Computed values

* NbSSe, sheet: GGA-PBE wavenumber of the lowest-lying optical phonon at the Brillouin zone centre (negative if imaginary) 151.4 1/cm
* TaWS₂Se₂, 2D sheet: MS2 calculated VBM–CBM gap 0.0 eV
* MgBe₃O₄ (space group P3m1): GGA-PBE Voigt–Reuss–Hill shear modulus 78.96 GPa, Young's modulus (Voigt–Reuss–Hill average) 205.1 GPa, C11 294.2 GPa, C12 101.7 GPa, C13 88.03 GPa
* Hf₂CSi (space group Pmmn), at 3 GPa: r²SCAN average volume per atom 15 Å³/atom
* ordered CsTa₀.₅Nb₀.₅O₃ (space group P4/mmm): GGA-PBE (remark: doubtful) direction-averaged hole mass mh (harmonic mean) 1.439 m₀
* SnSiTe (space group P4/nmm): r2SCAN+rVV10 ΔHf 0.2 eV per atom
* WMo₂ (space group Fmmm), +4.5% uniaxial strain along [001]: GGA-PBE calculated VBM–CBM gap 0.0 eV
* Al₃SbAs₂ (space group P3m1): PET-OMAD-S (machine-learned potential) wavenumber of the lowest-lying optical phonon at the Brillouin zone centre (negative if imaginary) 53.13 1/cm
* MnFeTiO₅ (space group Cm): GGA-PBEsol maximum site-projected spin moment 3.447 Bohr magnetons
* K₂Hg₂BiSb (space group P-6m2): GGA-PBEsol average volume per atom 35 Å³/atom
* PbSnO2 (space group P4/nmm): vdW-DF-C09 ΔHf -1.3 eV per atom
* LuInO₃ (space group C2/m): GGA-PBE lattice constant a 12.14 angstrom, b-axis length 3.328 angstrom, lattice parameter c 7.082 angstrom, crystal density 8.162 g/cm3, average nearest-neighbor distance 2.125 angstrom, β angle of the conventional unit cell 106.2 degrees [observed: LuInO3 (P63cm): density = 8.3 g/cm³]
* FeMnNi (space group P3m1): SCAN D(E) averaged from about 0.2 eV below to about 0.2 eV above EF 1.192 states/eV per atom, Fermi-surface average of vF 2.920 10⁵ m/s
* Li₂ScTa (space group Pmm2): SevenNet-l3i5 (machine-learned potential) (remark: without LO-TO splitting) highest-frequency Γ mode without LO–TO splitting 395 1/cm
* Cs₄TiGeCl₁₂ (space group R-3m): PET-OMat-S (machine-learned potential) ΔHf -1.8 eV per atom
* NaZn2Ge2 (space group I4/mmm): PBE+D3(BJ) D(E) averaged from about 0.2 eV below to about 0.2 eV above EF 0.193 states/eV per atom
* 2H-ZnS, started as wurtzite: GGA-PBE (remark: doubtful: it includes the strain energy of another functional's geometry) ΔHf -0.8 eV per atom [observed: ZnS (phase not stated): formation enthalpy = -205.3 kJ/mol (298 K)]
* HgZnSSe (space group R3m): DFT-LDA (remark: without LO-TO splitting) highest-frequency Γ mode without LO–TO splitting 308 1/cm
* face-centered cubic Au: PET-OMAD-S (machine-learned potential) average volume per atom 17 Å³/atom [observed: volume = 16.96 Å³/atom (diffraction)]
* stishovite (SiO₂), +3% uniaxial strain along [100], other dimensions held: GW (G₀W₀@PBE) calculated Eg^dir 7.460 eV [observed: unstrained SiO2 (P42/mnm): optical gap = 8.75 eV (single crystal, 290 K, optical absorption threshold)]
* ordered WSe₁.₇₅Te₀.₂₅ (space group Cm), +1.2% biaxial strain in the (100) plane: DFT-LDA (remark: doubtful) conduction-band effective mass 0.47 m₀
* ordered In₀.₅Al₀.₁₂₅Ga₀.₃₇₅P₀.₇₅As₀.₂₅ (space group Pm), -1.6% biaxial strain in the (001) plane: GGA-PBE longest Ga–neighbour distance in the first coordination sphere 2.443 angstrom, strain along the (001) plane normal 0.804 %
* WNb₂CrN₄ (space group P-3m1): DFT-LDA (remark: not the ground state) D(E) averaged from about 0.2 eV below to about 0.2 eV above EF 0.393 states/eV per atom, maximum site-projected spin moment 0.000 Bohr magnetons
* α-NaS (space group P-62m): GGA-PBEsol lattice constant a 7.589 angstrom, lattice parameter c 5.268 angstrom, crystal density 2.087 g/cm3, average nearest-neighbor distance 2.501 angstrom, distance from sodium to the closest atom in its first coordination shell 2.829 angstrom, longest Na–neighbour distance in the first coordination sphere 2.906 angstrom [observed: a = 7.629, c = 5.394 Å (α, Na2O2 type, X-ray diffraction), density = 2.01 g/cm³ (α, Na2O2 type)]